Computed values

When AlCuSrSi2 (I-4m2, #119) is calculated with HSE12s, the theoretical band-gap energy is 0.0 eV.

When Cr2Ti (Fd-3m, #227) ((001)-plane biaxial strain: +1.5%) is calculated with DFT-HSE06, the theoretical band-gap energy is 0.0 eV.

Experimentally, unstrained AlSb (F-43m) has a band gap of 1.6 eV (300 K). When AlSb (P6_3/mmc, #194) ((0001)-plane biaxial strain: +2%) is calculated with DFT-r2SCAN, the theoretical band-gap energy is 0.0 eV.

We ran HISS on Ag2CuVTe4 (P-42m) and found that its theoretical band-gap energy is 1.4 eV.

We ran PBEsol+SOC on Cu7Ti (Fm-3m, #225) (with the lattice vectors of TiIr7) and found that its theoretical band-gap energy is 0.0 eV.

We ran DFT-HSE06 on YRb3Br6 (R-3, #148) and found that its theoretical band-gap energy is 5.6 eV.

We ran r2SCAN0 on LiLaNI (R3m) (on the lattice of LiLaNBr) and found that its theoretical band-gap energy is 3.9 eV.

Experiment gives unstrained V2O5 (orthorhombic layered (Pmmn)) an optical gap of 2.3 eV (single crystal, 300 K, transmission EELS). We ran PBEsol+DMFT on alpha-V2O5 (Pmmn) (-0.5% biaxial strain in the (001) plane) and found that its theoretical band-gap energy is 2.9 eV.

When Zn2TiGe (P4/mmm, #123) (with the lattice vectors of HfZn2Ge) is calculated with DFT-HSE06, the theoretical band-gap energy is 0.0 eV.

When GaCo2LiSe4 (I-42m, #121) is calculated with PBEsol+DMFT, the theoretical band-gap energy is 2.3 eV.

We ran MS2 on Mg2Sb2O7 (C2/m, #12) and found that its theoretical band-gap energy is 2.6 eV.

In the lab, unstrained LiO (P63/mmc) shows an optical gap of 3.0 eV (powder, 295 K, UV/Vis diffuse reflectance). When LiO (P4_2/mmc, #131) (with the lattice vectors of AgO) is calculated with SCAN+rVV10, the theoretical band-gap energy is 0.0 eV.

We ran DFT-HSE06 on Ir7Nb (Fm-3m, #225) (with the lattice vectors of ZrIr7) and found that its theoretical band-gap energy is 0.0 eV.

When Mn2BaSbAs (I4mm, #107) is calculated with DFT (LDA) (remark: not the ground state), the theoretical band-gap energy is 0.0 eV.

We ran DFT-PBEsol on Na5H4Cl (Immm, #71) and found that its theoretical band-gap energy is 3.7 eV.

When Cs2HgGeSe4 (I-42m) (-1.2% uniaxial strain along [110]) is calculated with DFT-HSE06, the theoretical band-gap energy is 2.6 eV.